DFT results

compound & space group & system & theory & remark & calculated E_gap [eV] & experiment \\
\hline
Ru2Co & P-62m & on the lattice of Ru2Pt & vdW-DF & - & 0.00 & - \\
AgCuS & #63 & +0.75% biaxial strain in the (100) plane & PBE+D3 & doubtful: the gap is so narrow that the bands may be crossed or inverted & 0.11 & unstrained AgCuS (room-temperature orthorhombic (beta), Cmc21): band gap 0.9 eV (optical diffuse reflectance) \\
Co2IrPd2Si5 & #99 & at 3 GPa & GGA-PBEsol & - & 0.00 & - \\
MgS & #186 & +3% biaxial strain in the (0001) plane, other dimensions held & HSE06@PBE & - & 4.07 & - \\
wurtzite GaAs & P63mc & -1.5% biaxial strain in the (0001) plane & DFT-LDA & doubtful: the gap is so narrow that the bands may be crossed or inverted & 0.04 & unstrained GaAs (phase not stated): band gap 1.4 eV (cesiated surface) \\
Li4TeO5 & #2 & -4.5% biaxial strain in the (010) plane & GGA-PBE & - & 3.14 & - \\
TaVSn2S6TeSe & #156 & - & HSEsol & - & 0.00 & - \\
Mn3NiN & #123 & - & GGA-PBE & - & 0.00 & - \\
MgHg3Zn2S6 & #156 & - & HSE06@PBE & - & 1.22 & - \\
ordered Hf0.5Ti0.5O2 & #119 & +2% uniaxial strain along [001] & HSE & - & 3.82 & Hf0.5Ti0.5O2 (orthorhombic, Pbcn): optical gap 3.42 eV (nanostructure, nanocrystalline sputtered film, allowed indirect transition, optical transmission) \\
ordered WSe1.25Te0.75 & #8 & +2.4% biaxial strain in the (100) plane, other dimensions held & rev-vdW-DF2 & - & 0.68 & - \\
vacancy-ordered double perovskite Cs2SnCl6 & Fm-3m & +2% biaxial strain in the (001) plane & GGA-PBE & - & 2.66 & unstrained Cs2SnCl6 (vacancy-ordered double perovskite, Fm-3m): band gap 3.9 eV \\